With DFT (r2SCAN), we obtain for BeSnB2O5 (P21/c) a heat of formation of -2.39 eV/atom.
With DFT (r2SCAN), we obtain for SrCuTeF (P21/m) a pressure coefficient of the mean refractive index of 5.07 10⁻³ per GPa, a largest stress-optical coefficient of 21.8 per TPa and a maximum M_2 (longitudinal acoustic mode) of 8.19 10⁻¹⁵ s³/kg.
Calculations on Ag2HgSnTe4 (I-4) with r²SCAN+rVV10 yield a net magnetic moment μ of 0.00 μB/atom.
Calculations on Mg3Si2Te6 (P-31c) with r²SCAN+rVV10 yield a crystal density of 4.70 g/cm³, an energy above the convex hull of competing phases of -22 meV atom⁻¹ and a cohesive energy of the solid of 3.35 eV/atom.
Calculations on AgInTe2 (I-42d) with DFT (r2SCAN) yield an atomic volume of 34.1 Å3/atom. As measured, AgInTe2 (I-42d) has a volume of 33.02 Å³/atom (diffraction).
Calculations on RbNa2Bi (Pmmn) with r²SCAN+rVV10 yield an energy above the convex hull of competing phases of 15 meV atom⁻¹.
Calculations on Rb2BaHgSb2 (Pmc21) with r²SCAN+rVV10 yield a crystal density of 5.44 g/cm³, an energy above the convex hull of competing phases of 14 meV atom⁻¹ and a cohesive energy of the solid of 2.44 eV/atom.
Calculations on YThPt2Ge4 (Immm) with DFT (r2SCAN) yield a Fermi velocity (RMS average) of 5.25 10⁵ m/s.
Calculations on Ga3GeS3 (R-3m) with r²SCAN+D4, averaged at 300 K yield an average effective mass of holes of 0.37 m₀.
With r²SCAN+rVV10, we obtain for HfSBr2 (Immm) a separation ΔE between the top valence band and the next lower band at the hole band edge of 1.05 eV, a minimum energy separation to the next conduction band for states near the CBM of 0.87 eV, a minimum energy spacing between the highest and second-highest valence bands near the band edge of 0.63 eV and an avg. intralayer electron eff. mass of 0.58 m₀.
With DFT (PBEsol), we obtain for Heusler LiNi2Ge (Fm-3m) an electron-phonon resistivity at 300 K of 8.7 uOhm cm.
With DFT (r2SCAN), we obtain for YRh6Si4 (P-6m2) a net magnetic moment μ of 0.00 μB/atom.
Calculations on WGeAs (C2/m) with r²SCAN+rVV10 yield a net magnetic moment μ of 0.00 μB/atom.
With hybrid DFT (HSE06), we obtain for Cs2TiW3O12 (Cm) an atomic volume of 15.1 Å3/atom.
With r²SCAN+rVV10, we obtain for LiScS2 (R-3m) (remark: without LO-TO splitting) a maximum zone-center phonon frequency (no LO-TO splitting) of 375 cm⁻¹.
Calculations on Mg2Ni2B3C2 (I4/mmm) with DFT (PBE) yield a heat of formation of -0.11 eV/atom.